DFT results

* C3H9Br2IO (#15): MACE-MPA-0 (machine-learned potential) bulk modulus B 10 GPa
* Au2CdGeSe3Te (#8): HSE06 hybrid DFT (remark: doubtful) calculated E_gap 0.38 eV
* LiSc2BiO6 (#146), -2.25% biaxial strain in the (0001) plane: r2SCAN+rVV10+SOC average volume per atom 11.5 Å³ per atom
* C4H9N7 (#11): rVV10 a-axis length 7.045 angstrom, lattice parameter b 6.664 angstrom, cell parameter along the c axis 7.621 angstrom, crystallographic density Dx 1.449 g/cm^3, avg. NN distance rNN 1.143 angstrom, β angle of the conventional unit cell 96.38 deg [measured: a = 7.004, b = 7.018, c = 7.719 Å (single crystal, 273.15 K, single-crystal X-ray diffraction, on the paper's own axes)]
* MgVO3 (#63), -3% biaxial strain in the (010) plane, other dimensions held: DSH photon energy at which the absorption coefficient reaches 10 μm⁻¹ 7.546 eV, reflectivity R(λ = 589 nm) 5.723 %, n(589 nm) 1.629, imaginary part of the refractive index at 589 nm 0.000, n(193 nm) 1.786, imaginary part of the refractive index at 193 nm 0.000
* CaRhAs (#131): r2SCAN meta-GGA ΔEf -0.41 eV per atom
* C10H7Sb3 (#2): rVV10 calculated direct band gap 0.719 eV
* ZrTa2C3 (I4/mmm), +2.4% uniaxial strain along [100]: r2SCAN meta-GGA average volume per atom 11.9 Å³ per atom
* Pb3CdSe4 (P4/mmm), -1.5% uniaxial strain along [110]: MS2 density of electronic states g(E) within roughly 0.2 eV on either side of the Fermi level 0.017 states/eV per atom
* Sb2Ga2S3Te3 (#160): r2SCAN+rVV10 a-axis length 3.924 angstrom, cell parameter along the c axis 57.30 angstrom, crystallographic density Dx 5.619 g/cm^3, avg. NN distance rNN 2.738 angstrom
* CaSiF6 (#148): r2SCAN meta-GGA crystallographic density Dx 2.867 g/cm^3, avg. NN distance rNN 1.767 angstrom, a-axis length 5.141 angstrom, cell parameter along the c axis 13.83 angstrom, average distance from the Ca site to its 6 nearest neighbors 2.266 angstrom [measured: a = 5.35, c = 13.583 Å (laboratory powder X-ray diffraction); CaSiF6 (phase not stated): density = 2.66 g/cm³ (291 K)]
* Ga3AlSe2S2 (#156), +2.4% uniaxial strain along [1-100], other dimensions held: mTASK calculated E_gap 2.55 eV
* HfFeRhIn (F-43m): SCAN density of electronic states g(E) within roughly 0.2 eV on either side of the Fermi level 0.188 states/eV per atom, mean Fermi speed 2.073 10⁵ m/s
* Cu4ZnSn (P-1): SOGGA11 (remark: doubtful: it includes the strain energy of another functional's geometry) ΔEf 0.02 eV per atom
* Y2Si2O7 (Fd-3m), +0.5% uniaxial strain along [110]: r2SCAN meta-GGA (remark: doubtful) average electron effective mass 1.32 m_0
* LiBaCa3B3N6 (#166): DFT (PBEsol) average electron effective mass 0.40 m_0